First-principles data

When rock-salt CaS (Fm-3m) (+2% uniaxial strain along [001]) is calculated with PBEsol on HSE06 bands with spin–orbit coupling, the electron mobility at 300 K (mean over directions) is 74.06 cm²/(V s), the electron mobility at 300 K (along the stress) is 75.42 cm²/(V s) and the electron mobility at 300 K (across the stress, on average) is 73.38 cm²/(V s). When CuGa (P3m1) is calculated with LDA, the density of states within about 0.2 eV of the Fermi level is 0.291 states/eV per atom and the mean Fermi velocity is 9.161 10⁵ m/s. When hexagonal La2O3 (P-3m1) (-1.2% uniaxial strain along [0001]) is calculated with PBEsol, the energy relative to the unstrained cell is 0.673 meV/atom and the uniaxial stress, positive in tension is -1.056 GPa. When hafnium dichloride (Fm3̄m) is calculated with LDA, the calculated band gap is 0.00 eV. As measured, MgAgSb (I-4c2) has a transverse speed of sound of 1.715 km/s. As measured, MgAgSb (phase not stated) has a longitudinal speed of sound of 3708 m/s (polycrystal). When half-Heusler magnesium silver antimonide is calculated with PBEsol, the elastic constant C44 is 35.05 GPa, the Poisson's ratio (Hill average) is 0.349, the longitudinal speed of sound in a polycrystal is 3.958 km/s, the transverse speed of sound in a polycrystal is 1.904 km/s and the elastic Debye temperature is 225.5 K. When antiperovskite Ca₃NTl is calculated with PBE, the energy of formation is -0.63 eV/atom. We ran PBEsol on ordered AlSb₀.₇₅As₀.₂₅ (P4̄3m) and found that its energy of formation is -0.17 eV/atom. We ran r2SCAN on B2NAs (P-4m2) (+2% biaxial strain in the (100) plane) and found that its energy relative to the unstrained cell is 12.05 meV/atom and its mean in-plane stress, positive in tension is 9.977 GPa. We ran PBE on Zr₂TaC₂N (P3m1) (remark: doubtful: it includes the strain energy of another functional's geometry) and found that its energy of formation is -1.15 eV/atom. We ran vdW-DF-cx on AuAgZn2 (Fm-3m) and found that its elastic constant C44 is 91.21 GPa and its Poisson's ratio (Hill average) is 0.377. We ran PBEsol on Nb₂TaB₆ (R3̄m) and found that its energy of formation is -0.77 eV/atom. When ordered Nb₀.₅Ta₀.₅N (P3̄m1) is calculated with MACE-MPA-0 (machine-learned potential), the elastic constant C44 is 143.9 GPa, the Poisson's ratio (Hill average) is 0.315, the longitudinal speed of sound in a polycrystal is 7.319 km/s, the transverse speed of sound in a polycrystal is 3.801 km/s and the elastic Debye temperature is 571.2 K.